{"compound": "GaAl2As3", "space_group": "Imm2", "system": "at 1.5 GPa", "method": "HSE06@PBE", "calculated smallest valence-to-conduction band gap at the same k-point [eV]": 2.361}
{"compound": "Mo1 S3 Se1 W1", "system": "2D slab", "method": "PBE", "calculated smallest valence-to-conduction band gap at the same k-point [eV]": 1.682}
{"compound": "Nb1 O10 Sb2 Ta1", "space_group": "Pm, No. 6", "method": "PBE0@PBE", "calculated smallest valence-to-conduction band gap at the same k-point [eV]": 4.544}
{"compound": "h-BN-type MgO", "system": "external pressure of 8 GPa", "method": "PBE", "calculated smallest valence-to-conduction band gap at the same k-point [eV]": 3.687, "expt.": "MgO (Fm-3m) at ambient pressure: band gap 7.8 eV"}
{"compound": "Zr3Si3N8", "space_group": "R3", "system": "-1.2% biaxial strain in the (0001) plane", "method": "mBJ", "calculated smallest valence-to-conduction band gap at the same k-point [eV]": 3.269}
{"compound": "CdZnSn2O6", "space_group": "R3", "method": "GW (G0W0 from PBE)", "calculated smallest valence-to-conduction band gap at the same k-point [eV]": 2.710}
{"compound": "S2 Sn1", "system": "2D slab", "method": "HSE06@PBE", "calculated smallest valence-to-conduction band gap at the same k-point [eV]": 2.622}
{"compound": "K1 O1", "space_group": "P-62m, No. 189", "method": "HSE06@PBE", "calculated smallest valence-to-conduction band gap at the same k-point [eV]": 4.233}
{"compound": "Al2 O3", "space_group": "R-3, No. 148", "system": "biaxially strained by +1.6% in the (0001) plane", "method": "PBE0@PBE", "calculated smallest valence-to-conduction band gap at the same k-point [eV]": 7.900, "expt.": "unstrained Al2 O3 (α (sapphire), R-3c): band gap 8.8 eV"}
{"compound": "Si5 Sn1", "space_group": "P3m1, No. 156", "system": "+2.4% [0001]/[11-20] shear strain", "method": "HSE06", "calculated smallest valence-to-conduction band gap at the same k-point [eV]": 1.035}
{"compound": "ordered Ga0.125Al0.875N", "space_group": "Cm, No. 8", "system": "external pressure of 2.5 GPa", "method": "PBEsol", "calculated smallest valence-to-conduction band gap at the same k-point [eV]": 3.857}
{"compound": "Li1 Na5 S6", "space_group": "Amm2, No. 38", "system": "biaxially strained by +0.8% in the (010) plane", "method": "HSE06@PBE", "calculated smallest valence-to-conduction band gap at the same k-point [eV]": 2.747}
{"compound": "matlockite-type BaFCl", "space_group": "P4/nmm", "method": "PBE", "calculated smallest valence-to-conduction band gap at the same k-point [eV]": 5.466}
{"compound": "cubic PbTiO3", "system": "optimization started from an orthorhombic Pmmm cell", "method": "PBE", "calculated smallest valence-to-conduction band gap at the same k-point [eV]": 1.614}
{"compound": "Cd2 Mg1 Te4 Zn1", "space_group": "I-4, No. 82", "system": "biaxially strained by -0.5% in the (001) plane", "method": "HSE06@PBE", "calculated smallest valence-to-conduction band gap at the same k-point [eV]": 1.821}
{"compound": "Ge1 O4 Sn1 Zn1", "space_group": "Pmma, No. 51", "method": "HSE06", "calculated smallest valence-to-conduction band gap at the same k-point [eV]": 0.919}
{"compound": "antifluorite Li2Te", "space_group": "Fm-3m", "system": "at 1.5 GPa", "method": "GW (G0W0 from PBE)", "calculated smallest valence-to-conduction band gap at the same k-point [eV]": 4.756}
{"compound": "Cl6 Cs1 Rb1 Ti1", "space_group": "F-43m, No. 216", "method": "HSE06", "calculated smallest valence-to-conduction band gap at the same k-point [eV]": 3.611}
{"compound": "Ba1 Hf2 O6 Sn1", "space_group": "Amm2, No. 38", "system": "+1.5% [100] uniaxial strain", "method": "PBE", "calculated smallest valence-to-conduction band gap at the same k-point [eV]": 3.438}
{"compound": "ordered Ge0.75Si0.25", "space_group": "R-3m, No. 166", "system": "+1.5% [11-20]/[1-100] shear strain", "method": "GFN1-xTB (tight binding)", "remark": "doubtful: the gap is so narrow that the bands may be crossed or inverted", "calculated smallest valence-to-conduction band gap at the same k-point [eV]": 0.569}
{"compound": "KMgBi", "space_group": "P4/nmm", "system": "+1.5% shear strain between [100] and [001]", "method": "r2SCAN0", "calculated smallest valence-to-conduction band gap at the same k-point [eV]": 1.870, "expt.": "unstrained KMgBi (P4/nmm): band gap 0.02 eV (single crystal, 5.2 K, scanning tunnelling spectroscopy)"}
{"compound": "Bi3 Br2 Ca6 Cl1", "space_group": "P31m, No. 157", "method": "PBE+D3(BJ)", "calculated smallest valence-to-conduction band gap at the same k-point [eV]": 1.071}
{"compound": "ordered Sn0.25Si0.75O2", "space_group": "C2, No. 5", "method": "PBEsol", "calculated smallest valence-to-conduction band gap at the same k-point [eV]": 3.518}
{"compound": "Mo1 S1 Se1", "system": "2D slab, in-plane uniaxial ε = +1.6%, ⊥ shortest lattice translation", "method": "PBE", "calculated smallest valence-to-conduction band gap at the same k-point [eV]": 1.496}
{"compound": "Al6 N8 Sn1 Zn1", "space_group": "Pm, No. 6", "system": "-1.5% [010] uniaxial strain", "method": "HSE06@PBE", "calculated smallest valence-to-conduction band gap at the same k-point [eV]": 3.539}
{"compound": "Mo1 S2 Se2 W1", "space_group": "P3m1, No. 156", "method": "GW (G0W0 from PBE)", "calculated smallest valence-to-conduction band gap at the same k-point [eV]": 1.974, "expt.": "Mo1 S2 Se2 W1 (alloy, P63/mmc): optical gap 1.74 eV (nanostructure, UV-Vis absorbance)"}
{"compound": "S2 Se2 Sn1 Ti1", "space_group": "P3m1, No. 156", "method": "PBE", "remark": "doubtful: the gap is so narrow that the bands may be crossed or inverted", "calculated smallest valence-to-conduction band gap at the same k-point [eV]": 0.249}
{"compound": "h-BN", "space_group": "P63/mmc", "system": "+1.5% uniaxial strain along [1-100]", "method": "HSE06", "calculated smallest valence-to-conduction band gap at the same k-point [eV]": 4.766, "expt.": "BN (hexagonal (layered), P63/mmc): smallest direct gap 6.42 eV (film, 300 K, photocurrent excitation spectroscopy)"}
{"compound": "Cd2 Cl6 Zn1", "space_group": "P-3m1, No. 164", "system": "+4.5% [11-20] uniaxial strain, lateral dimensions fixed", "method": "PBE0@PBE", "calculated smallest valence-to-conduction band gap at the same k-point [eV]": 5.641}
{"compound": "rock-salt SrSe", "space_group": "Fm-3m, No. 225", "system": "external pressure of 2 GPa", "method": "HSE06@PBE", "calculated smallest valence-to-conduction band gap at the same k-point [eV]": 3.712, "expt.": "SrSe (NaCl structure, Fm-3m) at ambient pressure: smallest direct gap 4.47 eV (2 K, at X)"}
{"compound": "Cd1 Mg3 S6 Zn2", "space_group": "P3m1, No. 156", "system": "same cell size and shape as Mg3CdZn2Se6", "method": "MS2", "calculated smallest valence-to-conduction band gap at the same k-point [eV]": 1.903}
{"compound": "zinc-blende ZnSe", "space_group": "F-43m", "system": "+1% biaxial strain in the (001) plane", "method": "RPBE+D3", "calculated smallest valence-to-conduction band gap at the same k-point [eV]": 1.363, "expt.": "unstrained ZnSe (F-43m): band gap 2.82 eV"}